Pt4Ta3Nb (I4/mmm), on the lattice of Pt4NbV3 by HSE -> theoretical band gap Eg 0.00 eV
PdPt2Sb2 (R-3m, No. 166), +2% uniaxial strain along [1-100] by PET-OMat-S (machine-learned potential) -> lowest q = 0 optical phonon frequency ν_opt (minus sign if imaginary) 53.68 cm-1
InAl3N2As2 (P3m1, No. 156), on the lattice of GaAl3N2As2 by HISS -> N(E) within ~0.2 eV of EF 0.027 states/eV per atom
TiMoNiAl (F-43m, No. 216) by GGA-PBEsol -> elastic stiffness coefficient c44 64.44 GPa, Poisson's ratio (Voigt–Reuss–Hill average) 0.344, polycrystalline longitudinal sound velocity 6.080 km s⁻¹, vt (polycrystal) 2.967 km s⁻¹, Debye characteristic temperature from elastic data 414.2 K
CoPdNi4 (F-43m, No. 216) by MACE-MPA-0 (machine-learned potential) (remark: without LO-TO splitting) -> highest-frequency Γ mode without LO–TO splitting 389 cm-1
Zn2Si (Fm-3m, No. 225), -2% biaxial strain in the (001) plane by LDA -> N(E) within ~0.2 eV of EF 0.220 states/eV per atom, Fermi-surface average of vF 9.980 10⁵ m/s, strain energy 3.800 meV/atom, mean in-plane stress σ∥ (positive = tensile) -1.894 GPa
Rb2ZrCl2Br4 (C2/m, No. 12) by PET-MAD-S 1.6+D3(BJ) (machine-learned potential) -> GH 8.23 GPa, modulus of elasticity (Hill average) 21.32 GPa, Poisson's ratio (Voigt–Reuss–Hill average) 0.294, polycrystalline longitudinal sound velocity 2.712 km s⁻¹, vt (polycrystal) 1.464 km s⁻¹, Debye characteristic temperature from elastic data 154.3 K
KSnGaF6 (P312, No. 149) by r²SCAN -> calculated density 3.987 g/cm^3, mean nearest-neighbour (NN) spacing 2.039 angstrom, length of lattice vector a 5.826 angstrom, c 4.840 angstrom, ⟨d⟩ from the K site to its 6 NNs 2.526 angstrom
Sc3HfAl8 (P3m1, No. 156) by MACE-MPA-0 (machine-learned potential) -> compression modulus 107 GPa
In5Ga2P5As2 (R3m, No. 160), at 1 GPa by DD-RSH-CAM -> theoretical band gap Eg 0.96 eV
ZrTa2NbB4 (Pmm2, No. 25) by LDA -> theoretical band gap Eg 0.00 eV
TaWMoAs3 (R3) by HSE -> N(E) within ~0.2 eV of EF 0.479 states/eV per atom
ZrCo2Sb2 (I4/mmm) by MACE-MPA-0 (machine-learned potential) (remark: doubtful: it relaxed to a cell whose proportions differ from the given one's by over 8%) -> cell volume per atom 17.7 Å³/atom
Pb2CdSn3Te6 (C2/m) by GGA-PBEsol -> ΔEf -0.30 eV per atom
Ga2AlAs3 (C2221, No. 20) by MGGAC -> harmonic average of the effective mass of holes over crystal directions 0.245 mₑ
MoPd5 (Cmmm, No. 65) by EAM (force field) -> cell volume per atom 15.3 Å³/atom
H2HgF4 (C2/m, No. 12), at 3 GPa by PBE0 -> theoretical smallest valence-to-conduction band gap at the same k-point 5.247 eV
MnNi2O6 (P-31m, No. 162) by B3LYP -> theoretical band gap Eg 2.67 eV
TiV2 (I4/mmm, No. 139) by AM05 -> theoretical band gap Eg 0.00 eV
LuTaC2 (R-3m, No. 166) by r²SCAN+SOC -> cell volume per atom 12.4 Å³/atom
Gd3ScO (Pm-3m, No. 221) by r²SCAN (remark: not the ground state) -> lowest q = 0 optical phonon frequency ν_opt (minus sign if imaginary) 88.66 cm-1
ZrInAl2 (I-4m2, No. 119) by HSE -> cell volume per atom 19.0 Å³/atom
NaKSeO4 (I-4, No. 82) by GGA-PBEsol -> compression modulus 24 GPa
Ti2NbAlC2 (P63mc) by GGA-PBEsol -> lowest q = 0 optical phonon frequency ν_opt (minus sign if imaginary) 73.90 cm-1, phonon-limited basal-plane resistivity at 300 K 30.24 μΩ·cm, phonon-limited electrical resistivity ρc at 300 K 48.87 μΩ·cm, EPC constant λ 0.248, electronic mean free path at T = 300 K 7.269 nm
Cs2SeCl4Br2 (I4/mmm, No. 139), +3% biaxial strain in the (001) plane by DSH -> theoretical band gap Eg 3.95 eV
PbSnS2 (P63mc), on the lattice of CdSnS2 by TASK -> theoretical band gap Eg 0.49 eV; vs measured: unstrained PbSnS2 (Pnma): optical gap 1.05 eV
YScO4 (Cm, No. 8), at 3 GPa by mBEEF -> cell volume per atom 11.7 Å³/atom
cubic BP, +3% shear strain between [110] and [001] by HSE -> theoretical smallest valence-to-conduction band gap at the same k-point 3.934 eV, strain energy 6.478 meV/atom, σ_shear 5.974 GPa; vs measured: BP (F-43m): smallest direct gap 4.25 eV (film, photo- and electroreflectance)
MgIr4Zn2Ga (P4/mmm, No. 123) by HSE -> lowest q = 0 optical phonon frequency ν_opt (minus sign if imaginary) 76.57 cm-1
NiSi2 (Fm-3m, No. 225), +1% biaxial strain in the (001) plane by r²SCAN -> cell volume per atom 13.1 Å³/atom; vs measured: unstrained NiSi2 (Fm-3m): volume 13.17 Å³/atom (diffraction)
TaSiSb (P4/nmm, No. 129) by r²SCAN -> ρ0 × λ (∥ c) 49.21 10⁻¹⁶ Ω m²
Ta5Cu (Cmmm) by HSE -> N(E) within ~0.2 eV of EF 0.882 states/eV per atom